According to r2SCAN, a gallium substitutional on iron in Cu3FeSe4 (copper iron selenide) (space group P-43m, no. 215) (1/4 substitution) has a N(E) within ~0.4 eV of E_F of 0.537 states/eV per atom, a spin polarization ratio near the Fermi energy of 38.92 %, a total magnetic moment per cell of 7.129 μ_B and a largest local spin magnetic moment μ_spin of 3.095 μ_B.
At the r2SCAN level, a platinum substitutional on rhodium in intermetallic MgScRhZn (space group F-43m, no. 216) (1/8 substitution) shows a N(E) within ~0.4 eV of E_F of 0.558 states/eV per atom.
At the LDA level, a neutral O interstitial in Ba3Sc2ZrO9 (space group P-3m1) (30-atom cell) shows a N(E) within ~0.4 eV of E_F of 0.714 states/eV per atom.
According to HSEsol, a neutral zirconium vacancy in HfZrTaSi6 (hafnium zirconium tantalum silicide) (space group P2, no. 3) (calculated in a cell of 36 atoms) has a N(E) within ~0.4 eV of E_F of 0.266 states/eV per atom.
At the HSE03 level, a neutral scandium vacancy (next to 1 In, 7 Pd and 6 Sc) in intermetallic Sc6Pd5In (space group C2/m, no. 12) (calculated in a cell of 24 atoms) shows a N(E) within ~0.4 eV of E_F of 0.590 states/eV per atom.
According to mBEEF, L21 MnCo2Ge has a N(E) within ~0.4 eV of E_F of 0.352 states/eV per atom, a spin polarization ratio near the Fermi energy of 71.86 % and a largest local spin magnetic moment μ_spin of 3.258 μ_B. In the lab, it shows an ordered moment of 3.25 μB (for Mn, XMCD).
At the r2SCAN level, As substituting for Nb in Nb2AlC MAX phase (space group P63/mmc) (1 in 16) shows a N(E) within ~0.4 eV of E_F of 0.370 states/eV per atom.
At the optB88-vdW level, a substitutional sodium impurity in iridium (1/27 substitution) shows a N(E) within ~0.4 eV of E_F of 0.970 states/eV per atom.